| crystal | symmetry | method | volume [Å³/atom] | expt. |
|---|---|---|---|---|
| Sc4As3Se | R-3m | DFT-r2SCAN | 20.5 | - |
| orthorhombic MgZn₂O₃ | Imm2, no. 44 | r2SCANh | 11.7 | - |
| Y4BSe3 | Cmmm | DFT-r2SCAN | 23.1 | - |
| rhombohedral Bi₃Sb | R3m, no. 160 | r2SCAN+D4 | 34.7 | - |
| BiIn8Ga16Al7O48 | C2 | HSEsol | 11.0 | - |
| monoclinic Sb₃Te₂S₂ | C2/m, no. 12 | r2SCAN+rVV10 | 29.4 | - |
| cubic Cs₂LiSbBr₆ | Fm-3m, no. 225 | r2SCAN+rVV10 | 33.2 | - |
| orthorhombic YFe₂B₆ | Immm, no. 71 | DFT-r2SCAN | 8.9 | - |
| rhombohedral La₆UO₁₂ | R-3, no. 148 | r2SCAN+rVV10 | 16.5 | volume 16.62 Å³/atom (diffraction) |
| tetragonal Na₁₄AuCd | P4/mmm, no. 123 | r2SCAN+rVV10 | 31.5 | - |
| monoclinic Hf₅Te | C2/m, no. 12 | DFT-r2SCAN | 22.2 | - |
| Ta4BTe8 | Pbam | DFT-r2SCAN | 27.7 | volume 25.30 Å³/atom (diffraction) |